Calculated properties

r²SCAN run on Zr4IrRh2Co in Pm finished: volume = 17.7 Å³ per atom
GGA-PBEsol run on Co4ZrNbGe4 in Cmmm finished: volume = 13.8 Å³ per atom
rev-vdW-DF2 run on TiRu2Si in Fm-3m finished: volume = 13.3 Å³ per atom
r²SCAN run on CoPt in R3m finished: volume = 13.4 Å³ per atom; vs experimental value: CoPt (P4/mmm): volume 13.34 Å³/atom (diffraction)
r²SCAN run on Pd3Au3Ga2 in P-62m finished: volume = 15.8 Å³ per atom
r2SCAN+rVV10 run on HfMoSn3Se10 in #8 finished: volume = 25.0 Å³ per atom
r²SCAN run on In3Ga2As4Sb in #160 finished: volume = 27.5 Å³ per atom
N12 run on Ga2Al3P5 in #8 finished: volume = 19.8 Å³ per atom
MACE-MPA-0 (machine-learned potential) run on Ti3NbAl12 in #229 finished: volume = 15.6 Å³ per atom
BEEF-vdW run on Zn2Hg2SeTe3 in #8 finished: volume = 32.5 Å³ per atom
GGA-PBEsol run on KAg3ZrSe4 in #215 finished: volume = 29.0 Å³ per atom
r²SCAN run on RbNaSe in #129 finished: volume = 31.0 Å³ per atom
GGA-PBEsol run on La3ZnAl3Si2 in #189 finished: volume = 21.7 Å³ per atom
PET-OMat-S (machine-learned potential) run on Na10CuAgAs4 in P2/m finished: volume = 23.8 Å³ per atom
PET-OMAD-S (machine-learned potential) run on RhAuSn2 in #164 finished: volume = 20.3 Å³ per atom
GGA-PBEsol run on Nb2V3W3 in Cmmm finished: volume = 15.1 Å³ per atom
PET-OMat-S (machine-learned potential) run on LaY2Li2Ag in #107 finished: volume = 26.1 Å³ per atom
r²SCAN run on LiVOsPb in F-43m finished: volume = 15.5 Å³ per atom
HSE run on CsRbAgP in #40 finished: volume = 33.9 Å³ per atom
GGA-PBEsol run on Y2Sc3SiTe5 in #12 finished: volume = 27.4 Å³ per atom
r2SCAN+D3(BJ) run on HfZrSnS6 in #146 finished: volume = 22.9 Å³ per atom
r²SCAN run on In3GaAs4 in #38 finished: volume = 28.5 Å³ per atom
GGA-PBEsol run on CaNiPN in #129 finished: volume = 13.2 Å³ per atom
r²SCAN run on Cs4Ta3BiO12 in #229 finished: volume = 14.4 Å³ per atom